## YTiO3 (space group P6_3/mmc, No. 194)
DFT-PBE results
volume: 13 Å³/atom
experimental value: YTiO3 (Pnma): volume 11.47 Å³/atom (127 K, diffraction)

## SnO (space group Cmc21)
GLLB-SC results
average electron effective mass: 0.33 mₑ

## GeSi2 (space group I-4m2, No. 119)
DFT (LDA) results
remark: without LO-TO splitting
highest Γ-point phonon frequency: 488 cm-1

## Hf2Se3S, sheet, -0.8% uniaxial strain along a shortest lattice vector
DFT-PBEsol results
a: 3.656 Å
unit cell dimension b: 6.376 Å
mean NN distance: 2.591 Å
vertical distance between the top and bottom atoms: 3.199 Å
minimum first-shell distance around Se: 2.647 Å
d_max from Se to its first coordination shell: 2.664 Å

## SnPtS2Te2, sheet
DFT (r2SCAN) results
remark: doubtful
E_vac − E_VBM: 4.5 eV

## WMoS3Se (space group Cm, No. 8), (100)-plane biaxial strain: -3%
DFT (LDA) results
directionally averaged hole effective mass (harmonic mean): 0.950 mₑ

## TiSiO4 (space group C2)
MACE-MPA-0 (machine-learned potential) results
remark: without LO-TO splitting
highest Γ-point phonon frequency: 1099 cm-1

## IGZO (InGaZnO4) (space group R3m, No. 160), (0001)-plane biaxial strain: -2%
DFT-PBE results
strain along the (0001) plane normal: 1.851 %

## PtCoGeSi (space group Pm, No. 6), (100)-plane biaxial strain: +1.5%
PET-OMAD-S (machine-learned potential) results
E_strained − E_unstrained: 4.785 meV per atom
half-trace of the in-plane stress tensor (compression negative): 3.653 GPa

## NbMo7 (space group Im-3m)
MACE-MPA-0 (machine-learned potential) results
remark: without LO-TO splitting
highest Γ-point phonon frequency: 252 cm-1

## TiTaMoSi6 (space group P2, No. 3)
WC results
volume: 14 Å³/atom

## Ni2AlAs (space group Pmn2_1, No. 31), (001)-plane biaxial strain: -0.8%
PET-OMAD-S (machine-learned potential) results
E_strained − E_unstrained: 0.854 meV per atom
half-trace of the in-plane stress tensor (compression negative): -1.310 GPa

## ErSi2 (space group P6/mmm), -3% biaxial strain in the (0001) plane
DFT-PBEsol results
volume: 17 Å³/atom

## protactinium oxytribromide (PaOBr3) (space group C2/m, No. 12), shear strain of +2.4% between the [100] and [010] directions
CHGNet 0.3.0+D3(BJ) (machine-learned potential) results
remark: without LO-TO splitting
highest Γ-point phonon frequency: 471 cm-1

## CoNiCuAl (space group P4mm, No. 99)
SCAN results
magnetic moment: 0.5 μB per atom

## TiAsCl (space group P3m1, No. 156), (0001)-plane biaxial strain: +3%
r²SCAN+rVV10 results
computed band gap: 1.2 eV